DFT results

BaN6 [Fddd] by r2SCAN → computed electronic band gap 4.10 eV
YNi2Si2 [#139], +2% equibiaxial strain in (110), other strain components zero by HSE06 → computed electronic band gap 0.00 eV
zinc-blende GaSb [F-43m] by LMBJ → computed electronic band gap 0.78 eV; vs experiment: band gap = 0.67 eV
SrPt3Cu2 [#191] by HSE06 → computed electronic band gap 0.00 eV
KRbLaYTe4 [P2/m], +1.6% biaxial strain in the (001) plane by HSE06 → computed electronic band gap 2.24 eV
chalcopyrite copper aluminum disulfide [#122], -1.5% biaxial strain parallel to (110) by HSE06 → computed electronic band gap 3.09 eV; vs experiment: unstrained CuAlS2 (chalcopyrite, I-42d): band gap = 3.5 eV (298 K)
Zr4CN [Cmmm] by TPSS → computed electronic band gap 0.00 eV
Ir3Sn2Pb [#155] by HSE06 → computed electronic band gap 0.00 eV